{"formula": "InB2N3", "sg": "Cmc21", "xc": "r2SCAN", "calculated maximum bandgap in the neighbourhood of the Fermi energy [eV]": 1.335, "calculated gap between the highest occupied and lowest unoccupied levels [eV]": 1.335}
{"formula": "ordered In0.4Ga0.4Al0.2P", "sg": "Cm", "xc": "PBEsol", "a-axis length [Å]": 6.881, "length of lattice vector b [Å]": 3.973, "c lattice constant [Å]": 16.42}
{"formula": "Y2BiO2", "sg": "I4/mmm", "case": "S substituting for O, 10% S", "xc": "PBE", "a-axis length [Å]": 3.953, "c lattice constant [Å]": 13.68, "average nearest-neighbor distance at the 4-coordinate dopant site [Å]": 2.514, "per-atom volume change ΔV/V0 [%]": 4.144}
{"formula": "RhCo(11-20) surface", "sg": "R-3m", "case": "7.8 Å film", "xc": "MACE-MPA-0 (machine-learned potential)", "surface energy per unit area [J m⁻²]": 2.27}
{"formula": "ordered GeS0.5Se0.25Te0.25", "sg": "Pm", "case": "two-dimensional crystal, 1 layer", "xc": "rev-vdW-DF2", "CBM depth below vacuum [eV]": 3.51}
{"formula": "Li5Al4", "sg": "P-3m1", "xc": "PBE+D3(BJ)", "remark": "doubtful: it includes the strain energy of another functional's geometry", "formation enthalpy [eV/atom]": -0.21}
{"formula": "Ga3Te2Se", "sg": "Cm", "case": "two-dimensional crystal, 1 layer", "xc": "PBE0@PBE", "calculated direct gap Eg,dir [eV]": 2.863, "expt.": "Ga3Te2Se (alloy, C2/m): band gap 1.78 eV (nanostructure, room-temperature photoluminescence)"}
{"formula": "ScSbSeTe2", "sg": "R3m", "case": "sheet, 2 layers", "xc": "LDA", "energy of cleavage [J m⁻²]": 0.64}
{"formula": "rhombohedral Bi2Se3", "sg": "R-3m", "xc": "r²SCAN+D3(BJ)", "volume [Å^3/atom]": 29.0, "expt.": "volume 28.38 Å³/atom (diffraction)"}
{"formula": "ordered Sn0.75Si0.125Ge0.125O2", "sg": "Immm", "xc": "MACE-MPA-0 (machine-learned potential)", "volume [Å^3/atom]": 11.6}
{"formula": "CdZn2S3", "sg": "P3m1", "case": "Cu substituting for Cd, 1 in 4", "xc": "PBEsol+D3", "remark": "doubtful: the moment doesn't fit the electron count, so bands are partly filled on this k-mesh", "calculated maximum bandgap in the neighbourhood of the Fermi energy [eV]": 1.164, "calculated gap between the highest occupied and lowest unoccupied levels [eV]": 0.000}
{"formula": "alpha-Sn", "xc": "LDA", "remark": "doubtful", "D(E) averaged from about 0.2 eV below to about 0.2 eV above EF [states/eV per atom]": 0.067}
{"formula": "ordered Cd0.5Mg0.5S0.5Se0.5", "sg": "R3m", "xc": "PBE0@PBE", "calculated maximum bandgap in the neighbourhood of the Fermi energy [eV]": 3.189, "calculated gap between the highest occupied and lowest unoccupied levels [eV]": 3.189}
{"formula": "ordered InAs0.5P0.5", "sg": "P3m1", "case": "zinc at the indium position (next to 1 As and 3 P), 1 in 18", "xc": "LDA", "remark": "doubtful: it includes the strain energy of another functional's geometry", "substitutional energy [eV]": 0.52}
{"formula": "AgPt", "sg": "P4/mmm", "xc": "SevenNet-l3i5 (machine-learned potential)", "remark": "doubtful: the cell and its end members may not have kept one structure", "ΔH_mix from the Fm-3m end members Ag and Pt [meV per atom]": 26.14}
{"formula": "MgLiP", "sg": "P-62m", "case": "(10-10) surface, 5.7 Å film", "xc": "LAK", "CBM depth below vacuum [eV]": 3.36}
{"formula": "InBP2", "sg": "R3m", "xc": "PBE", "volume [Å^3/atom]": 18.6}
{"formula": "hexagonal FeGe(10-10) surface", "case": "10.0 Å film", "xc": "PBE", "workfunction [eV]": 4.39}
{"formula": "HfZrSe4", "sg": "R-3m", "case": "(11-20) surface, 7.4 Å film", "xc": "PBEsol", "D(E) averaged from about 0.2 eV below to about 0.2 eV above EF [states/eV per atom]": 0.286}
{"formula": "ordered Mg0.5Zn0.5O(11-20) surface", "sg": "P3m1", "case": "9.9 Å film", "xc": "PBE+D3(BJ)", "calculated direct gap Eg,dir [eV]": 2.076, "expt.": "Mg0.5Zn0.5O (alloy, P63mc): band gap 4.5 eV (film)"}
{"formula": "cubic SrF2(111) surface", "case": "16.6 Å film", "xc": "PW91", "surface energy per unit area [J m⁻²]": 0.47, "expt.": "surface energy 0.43 J/m² (single crystal, (111) face, cleavage)"}
{"formula": "PdNi3", "sg": "Pmmm", "case": "(110) surface, 4.1 Å film", "xc": "LDA", "workfunction [eV]": 5.38}
{"formula": "BeZnO2", "sg": "I-42d", "case": "neutral oxygen vacancy, 32-atom cell", "xc": "PBE", "largest host-atom relaxation distance [Å]": 0.329}
{"formula": "body-centered cubic K", "xc": "LDA", "D(E) averaged from about 0.4 eV below to about 0.4 eV above EF [states/eV per atom]": 0.795}